DFT results

berlinite AlPO4 [P3121] by DFT-PBE -> CBM effective mass 0.52 m_e
In₄La₃Ge [I4/mcm], -0.75% biaxial strain in the (110) plane by CHGNet 0.3.0 (machine-learned potential) -> strain energy 0.370 meV/atom, average in-plane stress (tensile positive) -0.273 GPa
InSb-I, +0.5% uniaxial strain along [111] by PET-MAD-S 1.6 (machine-learned potential) -> lowest Γ-point phonon frequency excluding acoustic modes (imaginary reported as negative) 173.7 cm⁻¹
Ti₂HfCN₂ [P3m1], on the lattice of HfZr2CN2 by DFT-PBEsol -> average nearest-neighbor distance ⟨dNN⟩ 2.262 angstrom, ⟨d⟩ from the Ti site to its 6 NNs 2.271 angstrom
NbZrN₂ [P-6m2], -0.5% biaxial strain in the (0001) plane by DFT-PBEsol -> unit-cell edge length a 3.027 angstrom, length of lattice vector c 5.530 angstrom, crystallographic density Dx 8.028 g cm⁻³, average nearest-neighbor distance ⟨dNN⟩ 2.210 angstrom, minimum first-shell distance around Zr 2.266 angstrom, longest Zr–X distance (X = first-shell neighbor) 2.266 angstrom
SnSrBr₄ [P4/nmm], at 3 GPa by rVV10 -> directional harmonic mean hole mass ⟨1/mh*⟩⁻¹ 0.891 m_e
Ga₄Eu [I4/mmm], +3% biaxial strain in the (001) plane by DFT-PBE -> magnetic moment per atom 1.4 μ_B/atom; vs observed: unstrained Ga4Eu (BaAl4-type tetragonal, I4/mmm): saturation moment per atom = 1.4 μB (single crystal, in a saturating field, 2 K, isothermal magnetisation)
alpha-AlAsO₄, +1% biaxial strain in the (0001) plane by HSE03 -> theoretical Eg^dir 5.458 eV
GaN [P-6m2], at 10 GPa by GFN1-xTB (tight binding) -> average volume per atom 11 A^3/atom; vs observed: GaN (P63mc) at ambient pressure: volume = 11.52 Å³/atom (diffraction)
SnGe₂N₄ [Imma], +1.5% biaxial strain in the (001) plane, other dimensions held by DFT-PBE -> strain energy 6.225 meV/atom, average in-plane stress (tensile positive) 5.897 GPa
TiSn₃S₂Se₆ [P-3m1] by PET-OMAD-S+D3(BJ) (machine-learned potential) -> average volume per atom 22 A^3/atom
GaAlCu₂O₄ [P-3m1] by DFT-PBE -> second-order elastic constant C33 485.6 GPa, second-order elastic constant C44 33.84 GPa, Voigt-Reuss-Hill Poisson ratio ν_VRH 0.313, isotropic aggregate VP 6.727 km/s, aggregate shear-wave velocity VS 3.510 km/s, θD from the mean sound velocity 528.3 K
Cd₂Pt₂VCr [Cm] by DFT-r2SCAN -> magnetic moment per atom 0.0 μ_B/atom
Cd3SeTe2 [Imm2], +2.4% shear strain between [010] and [100] by bond-order (force field) -> strain energy 0.795 meV/atom, stress in shear 0.330 GPa
ordered Ga₀.₁₂₅Al₀.₈₇₅P [Pm], +2% uniaxial strain along [010] by LAK -> CBM effective mass 0.34 m_e
α-quartz SiO₂ by DFT-PBEsol -> ΔHf -2.8 eV per atom; vs observed: formation enthalpy = -910.9 kJ/mol, or -3.147 eV/atom (low quartz (α-quartz), 298 K)
Ti₂CaBaO₆ [P4/mmm], +2% uniaxial strain along [001] by DFT-PBE (remark: doubtful) -> directional harmonic mean hole mass ⟨1/mh*⟩⁻¹ 1.242 m_e
MoTiN₂ [P4/mmm] by RPBE -> average volume per atom 10 A^3/atom
Ag₂Co [Fm-3m] by optB86b-vdW -> magnetic moment per atom 0.6 μ_B/atom
Ni₂Pd₃Co [C2/m], -3% uniaxial strain along [001] by DFT (LDA) -> average volume per atom 12 A^3/atom
GaBNSb [R3m], at 6 GPa by DFT-PBEsol -> change in cell volume -4.849 %
W₂N [P-31m], -2% biaxial strain in the (0001) plane by PW91 -> theoretical energy band gap 0.0 eV
GaBAsSb [R3m] by optB88-vdW -> ΔHf 0.2 eV per atom
GaSe, sheet, -0.5% uniaxial strain along a shortest lattice vector by PET-MAD-S 1.6 (machine-learned potential) -> lowest Γ-point phonon frequency excluding acoustic modes (imaginary reported as negative) 54.05 cm⁻¹